DFT results

## In1 O3 Sc1 (R32)
optB88-vdW results
calculated band gap: 2.97 eV

## wurtzite GaAs
GW (G0W0 from PBE) results
calculated smallest direct gap: 0.928 eV
expt.: GaAs (F-43m): band gap 1.42 eV (300 K)

## Hg1 S2 Sn4 Te3 (I4mm), P = 1 GPa
PET-OMAD-S (machine-learned potential) results
average volume per atom: 26.9 A^3/atom

## Bi1 Nb1 O6 Sr2 (Pmm2), P = 8 GPa
DFT (PBE) results
electron effective mass m*: 1.39 m_e

## Nb1 O6 Pb2 Sc1 (Amm2)
MACE-MPA-0 (machine-learned potential) results
G_Hill: 44.28 GPa
isotropic Young's modulus in the Voigt–Reuss–Hill (VRH) scheme: 114.6 GPa

## Al1 Ga1 O3 (R3m)
GW (G0W0 from PBE) results
calculated band gap: 5.04 eV
expt.: Al1 Ga1 O3 (alloy, R-3c): band gap 6.45 eV (film, XPS energy-loss onset)

## Al1 As1 Cl1 Cu1 (R3m)
PBEsol+U results
directionally averaged hole effective mass (harmonic mean): 0.294 m_e

## LiInS2 (P3m1)
HSE06 hybrid DFT results
calculated smallest direct gap: 1.547 eV
expt.: LiInS2 (orthorhombic, Pna21): band gap 3.57 eV (direct)